## AgAuSn [No. 139], uniaxially strained by +3% along [110]
GGA-PBEsol results
volume: 19.9 Å³/atom

## Cd5SSe2Te2 [No. 160], biaxially strained by -3% in the (0001) plane
GGA-PBE results
volume: 30.4 Å³/atom

## ordered Ge0.375Si0.625 [No. 38]
CHGNet 0.3.0 (machine-learned potential) results
volume: 21.6 Å³/atom

## KYS2 [No. 166]
PET-MAD-S 1.6+D3(BJ) (machine-learned potential) results
volume: 25.4 Å³/atom
experiment: volume 25.54 Å³/atom (293 K, diffraction)

## B2CS [No. 160]
GGA-PBEsol results
volume: 8.9 Å³/atom

## RuCoNiAl6 [No. 44]
r²SCAN results
volume: 15.4 Å³/atom

## CsPbBrCl2 [No. 123], biaxially strained by -1% in the (100) plane
r²SCAN results
volume: 37.6 Å³/atom

## ReAg [No. 221]
GGA-PBE results
volume: 15.9 Å³/atom

## Zn4InGaO7 [P63/mmc]
r²SCAN results
volume: 11.8 Å³/atom

## hcp Ta
GGA-PBEsol results
volume: 18.1 Å³/atom
experiment: Ta (P-421m): volume 18.41 Å³/atom (diffraction)

## HgIn [No. 166], biaxially strained by -2.4% in the (0001) plane
r²SCAN results
remark: doubtful: the k-mesh, or the interpolation on it, may be too coarse
volume: 24.9 Å³/atom
experiment: unstrained HgIn (R-3m): volume 24.25 Å³/atom (diffraction)

## SbNbP2I2 [P-6m2]
LDA results
volume: 23.3 Å³/atom